Mg6ZnO7 in R-3m, no. 166 (under an applied pressure of 4 GPa) was studied in GGA-PBEsol (remark: without LO-TO splitting), where its highest optical phonon frequency at Γ equals 699 cm^-1. Within GGA-PBEsol, Re3Ga in Fm-3m, no. 225 (remark: without LO-TO splitting) is found to have a highest optical phonon frequency at Γ of 203 cm^-1. 27R-SiC was studied in r²SCAN (remark: without LO-TO splitting), where its highest optical phonon frequency at Γ equals 963 cm^-1. Experimentally, SiC (3-layer polytype, F-43m) has a highest zone-centre phonon of 795 cm⁻¹ (Raman). MgPbSeS in I41md, no. 109 was studied in r²SCAN (remark: without LO-TO splitting), where its highest optical phonon frequency at Γ equals 287 cm^-1. Within PET-OMat-S (machine-learned potential), VNb2CN2 in Amm2, no. 38 (remark: without LO-TO splitting) is found to have a highest optical phonon frequency at Γ of 631 cm^-1. Within HSE, GaBAs2 in R3m, no. 160 (under an applied pressure of 5 GPa) (remark: without LO-TO splitting) is found to have a highest optical phonon frequency at Γ of 689 cm^-1. BaAs2Te4 in R-3m was studied in LDA (remark: without LO-TO splitting), where its highest optical phonon frequency at Γ equals 201 cm^-1. W2CuNi in Pmm2, no. 25 was studied in HSE (remark: doubtful: differences from other cells or methods may come from unequal k-meshes, smearings or other settings; without LO-TO splitting), where its highest optical phonon frequency at Γ equals 247 cm^-1. Within GGA-PBEsol, ZrTaSi in P4/nmm, no. 129 (remark: without LO-TO splitting) is found to have a highest optical phonon frequency at Γ of 358 cm^-1. Within rVV10, Ca2Al2S2Se3 in P-3m1, no. 164 (remark: without LO-TO splitting) is found to have a highest optical phonon frequency at Γ of 548 cm^-1. Pb2Cd2S3Te in Pm, no. 6 ([010] axis strained uniaxially by +1.5%) was studied in r²SCAN (remark: without LO-TO splitting), where its highest optical phonon frequency at Γ equals 286 cm^-1. Within r²SCAN, Lu2CN2O2 in P63/mmc, no. 194 (remark: without LO-TO splitting) is found to have a highest optical phonon frequency at Γ of 2239 cm^-1. Within GGA-PBEsol, rhombohedral BaTiO3 in R3m (at 15 GPa) (remark: doubtful: two programs disagree under PBEsol; without LO-TO splitting) is found to have a highest optical phonon frequency at Γ of 529 cm^-1. As measured, BaTiO3 (R3m) at ambient pressure has a highest zone-centre phonon of 522 cm⁻¹ (single crystal, Raman scattering). ZrSi2C3 in Imm2, no. 44 (uniaxially strained by +3% along [010], zero transverse strain) was studied in GGA-PBEsol (remark: without LO-TO splitting), where its highest optical phonon frequency at Γ equals 761 cm^-1. CaSiAs2 in I-42d, no. 122 was studied in PET-MAD-S 1.6+D3(BJ) (machine-learned potential) (remark: without LO-TO splitting), where its highest optical phonon frequency at Γ equals 423 cm^-1. Within GGA-PBEsol, CsLiZnSe2 in I-4m2, no. 119 (remark: without LO-TO splitting) is found to have a highest optical phonon frequency at Γ of 370 cm^-1.